{"formula": "Ru3Mo(0001) surface", "sg": "P63/mmc", "case": "10.7 Å film", "xc": "PBE", "DOS near EF (about ±0.2 eV) [states/eV per atom]": 0.984}
{"formula": "TiRuGe", "sg": "P4/nmm", "case": "(001) surface, 18.2 Å film", "xc": "PBEsol", "work function φ [eV]": 3.93}
{"formula": "FeSc3Y3Sb2", "sg": "Amm2", "xc": "LDA", "DOS near EF (about ±0.4 eV) [states/eV per atom]": 0.988}
{"formula": "monoclinic sodium hydroxide(010) surface", "case": "6.7 Å film", "xc": "HSE06@PBE", "E_vac − E_VBM [eV]": 5.61}
{"formula": "HfZrCN", "sg": "R3m", "case": "(11-20) surface, 8.1 Å film", "xc": "PBE", "remark": "doubtful: it includes the strain energy of another functional's geometry", "surface energy per unit area [J m⁻²]": 3.10}
{"formula": "ZnCdSSe(11-20) surface", "sg": "P3m1", "case": "4.0 Å film", "xc": "PBE", "electron affinity [eV]": 3.51}
{"formula": "Ge2Sb2Te5", "sg": "Cm", "xc": "SevenNet-l3i5 (machine-learned potential)", "cell volume per atom [Å³ per atom]": 32.2}
{"formula": "Fe7Pd", "sg": "Im-3m", "xc": "EAM (force field)", "cell volume per atom [Å³ per atom]": 12.0}
{"formula": "ScY(11-20) surface", "sg": "P-6m2", "case": "10.3 Å film", "xc": "PBE", "remark": "doubtful: it includes the strain energy of another functional's geometry", "surface energy per unit area [J m⁻²]": 1.19}
{"formula": "GaN (gallium(III) nitride)", "case": "film with its surfaces parallel to the (10-10) planes, about 11 Å thick, with In for the outermost Ga", "xc": "HSE06@PBE", "E_vac − E_VBM [eV]": 5.60}
{"formula": "HgZnCdMgTe4", "sg": "Aem2", "xc": "PBEsol", "enthalpy of formation [eV per atom]": -0.38}
{"formula": "MgSiN2 (magnesium silicon nitride)", "sg": "P3m1", "case": "(11-20) face, 9.3 Å film", "xc": "HSE06@PBE", "theoretical direct gap Eg,dir [eV]": 2.996, "experiment": "MgSiN2 (Pna21): smallest direct gap = 6.35 eV (film, optical transmittance)"}
{"formula": "RuHfSr2O6", "sg": "I4/m", "case": "Cl atom occupying an O lattice site (6-fold site), 8.33% Cl", "xc": "PBEsol", "remark": "doubtful: the cells may differ in a second way, such as a distortion that only some of them made, so their differences needn't come from the stated change", "a [angstrom]": 5.674, "c-axis lattice parameter [angstrom]": 8.298, "volume change per atom [%]": 5.363}
{"formula": "InYSSe2", "sg": "R3m", "xc": "HSE06@PBE", "theoretical energy band gap [eV]": 2.04}
{"formula": "TaC (tantalum monocarbide)", "case": "film with its surfaces parallel to the (110) planes, about 9 Å thick, with V for the outermost Ta", "xc": "PBE", "DOS near EF (about ±0.2 eV) [states/eV per atom]": 0.427}
{"formula": "wurtzite InSb", "sg": "P63mc", "case": "(11-20) surface, 6.9 Å film", "xc": "r2SCAN", "surface energy per unit area [J m⁻²]": 0.41}